First-principles data

Calculations on rhombohedral RbInO$_{2}$ (R$\bar{3}$m) with r2SCAN meta-GGA yield a unit-cell parameter a of 3.353 Å, a unit cell dimension c of 19.22 Å, a theoretical density of 6.184 g/cm³, a mean nearest-neighbour (NN) spacing of 2.389 Å, a shortest Rb–neighbor distance in the first coordination shell of 2.842 Å and a first-shell Rb bond distance (max.) of 2.842 Å.
Calculations on monoclinic SeF$_{4}$ (P2$_{1}$) (at 0.5 GPa) with rVV10 (remark: doubtful) yield a unit-cell parameter a of 5.179 Å, a first-shell Se bond distance (max.) of 1.919 Å and a ΔV/V of -3.788 %.
With r2SCAN meta-GGA, we obtain for tetragonal MgCd$_{2}$HgS$_{4}$ (I$\bar{4}$2m) (-1% biaxial strain in the (001) plane) a unit-cell parameter a of 5.768 Å, a unit cell dimension c of 11.86 Å, a theoretical density of 4.864 g/cm³, a mean nearest-neighbour (NN) spacing of 2.483 Å, a shortest Hg–neighbor distance in the first coordination shell of 2.568 Å and a first-shell Hg bond distance (max.) of 2.568 Å.
With r2SCAN meta-GGA, we obtain for MoP2 (Cmc21) (-1% biaxial strain in the (100) plane) a unit-cell parameter a of 3.182 Å, a unit cell dimension b of 11.09 Å, a unit cell dimension c of 4.950 Å, a theoretical density of 6.006 g/cm³, a mean nearest-neighbour (NN) spacing of 2.256 Å and a shortest Mo–neighbor distance in the first coordination shell of 2.475 Å. Experimentally, MoP2 (Cmc21) has a = 3.145, b = 11.184, c = 4.984 Å (X-ray powder diffraction, on the paper's own axes).
Calculations on monoclinic KRbLaYTe$_{4}$ (P2/m) (-0.8% biaxial strain in the (001) plane) with HSE06 hybrid DFT yield a unit-cell parameter a of 7.922 Å, a unit cell dimension b of 4.574 Å, a unit cell dimension c of 8.846 Å, a theoretical density of 4.684 g/cm³, a mean nearest-neighbour (NN) spacing of 3.255 Å and a shortest La–neighbor distance in the first coordination shell of 3.207 Å.
With HSE06 hybrid DFT, we obtain for monoclinic SSeTe2Zn4 (Cm, #8) (uniaxial strain ∥ [010]: -3%) a unit-cell parameter a of 13.79 Å, a unit cell dimension b of 4.021 Å, a unit cell dimension c of 7.257 Å, a theoretical density of 5.249 g/cm³, a mean nearest-neighbour (NN) spacing of 2.452 Å and a shortest Te–neighbor distance in the first coordination shell of 2.583 Å.
Calculations on trigonal Mg$_{4}$CdZnO$_{6}$ (P$\bar{3}$m1) (-2.4% uniaxial strain along [0001]) with r2SCAN meta-GGA yield a unit-cell parameter a of 3.050 Å, a unit cell dimension c of 14.66 Å, a theoretical density of 5.215 g/cm³, a mean nearest-neighbour (NN) spacing of 2.120 Å, a shortest Cd–neighbor distance in the first coordination shell of 2.310 Å and a first-shell Cd bond distance (max.) of 2.310 Å.
With r2SCAN meta-GGA, we obtain for tetragonal Na$_{3}$H$_{2}$At (I4/mmm) (-2% biaxial strain in the (001) plane) a unit-cell parameter a of 4.492 Å, a unit cell dimension c of 12.15 Å, a theoretical density of 3.807 g/cm³, a mean nearest-neighbour (NN) spacing of 2.480 Å, a shortest At–neighbor distance in the first coordination shell of 3.176 Å and a first-shell At bond distance (max.) of 3.176 Å.
Calculations on orthorhombic Rb$_{3}$ClI$_{2}$ (Immm) with r2SCAN meta-GGA yield a unit-cell parameter a of 5.007 Å, a unit cell dimension b of 7.202 Å, a unit cell dimension c of 15.20 Å, a theoretical density of 3.305 g/cm³, a mean nearest-neighbour (NN) spacing of 3.490 Å and an average distance from I to its 6 nearest neighbors of 3.650 Å.
With HSE06+D3, we obtain for β-HgI$_{2}$ (at 0.5 GPa) a unit-cell parameter a of 4.654 Å, a unit cell dimension b of 7.550 Å, a unit cell dimension c of 13.77 Å, a theoretical density of 6.238 g/cm³, a mean nearest-neighbour (NN) spacing of 2.637 Å and a shortest I–neighbor distance in the first coordination shell of 2.636 Å. Experiment gives HgI2 (Cmc21) a = 4.734, b = 7.408, c = 13.943 Å (on the paper's own axes). Experiment gives HgI2 (β (yellow, orthorhombic), Cmc21) at ambient pressure a density of 6.094 g/cm³.
With HSE06 hybrid DFT, we obtain for rhombohedral GeTe a unit-cell parameter a of 4.179 Å, a unit cell dimension c of 10.94 Å, a theoretical density of 6.028 g/cm³, a mean nearest-neighbour (NN) spacing of 2.814 Å, a shortest Te–neighbor distance in the first coordination shell of 2.814 Å and a first-shell Te bond distance (max.) of 3.264 Å. Experiment gives GeTe (R3m) a = 4.165, c = 10.67 Å (rhombohedral distorted rocksalt, 309 K, hexagonal setting, neutron powder diffraction) and a density of 6.19 g/cm³ (rhombohedral).
With r2SCAN meta-GGA, we obtain for tetragonal Ta$_{5}$Rh (P4/mmm) (-2% biaxial strain in the (001) plane) a unit-cell parameter a of 3.193 Å, a unit cell dimension c of 9.999 Å, a theoretical density of 16.42 g/cm³, a mean nearest-neighbour (NN) spacing of 2.796 Å, a shortest Ta–neighbor distance in the first coordination shell of 2.768 Å and a first-shell Ta bond distance (max.) of 3.412 Å.
With r2SCAN meta-GGA, we obtain for monoclinic MgMoO$_{4}$ (C2/c) (remark: doubtful: two programs disagree under PBEsol) a unit-cell parameter a of 10.78 Å, a β angle of the conventional unit cell of 113.5 degrees and an average of the 2 shortest interatomic distances from the Mg site of 1.984 Å.
Calculations on Ag5Se (P-62m) with r2SCAN meta-GGA yield a unit-cell parameter a of 5.125 Å, a unit cell dimension c of 4.768 Å, a theoretical density of 9.466 g/cm³ and a mean nearest-neighbour (NN) spacing of 2.923 Å.
With r2SCAN meta-GGA, we obtain for rock-salt TaC (Fm-3m) (-1.5% uniaxial strain along [111]) a unit-cell parameter a of 4.453 Å, a theoretical density of 14.52 g/cm³, a mean nearest-neighbour (NN) spacing of 2.227 Å, a shortest C–neighbor distance in the first coordination shell of 2.227 Å, a first-shell C bond distance (max.) of 2.227 Å and a mean lateral strain ε$_{lat}$ of 0.428 %. In the lab, unstrained TaC (fcc, Fm-3m) shows a density of 14.5 g/cm³. In the lab, unstrained TaC (rock-salt (B1), Fm-3m) shows a = 4.455 Å (most probable value of several determinations).
Calculations on monoclinic MgHgSe$_{2}$ (P2$_{1}$/m) with r2SCAN meta-GGA yield a unit-cell parameter a of 4.046 Å, a unit cell dimension b of 6.862 Å, a unit cell dimension c of 7.128 Å, a theoretical density of 6.426 g/cm³, a mean nearest-neighbour (NN) spacing of 2.565 Å and a β angle of the conventional unit cell of 91.37 degrees.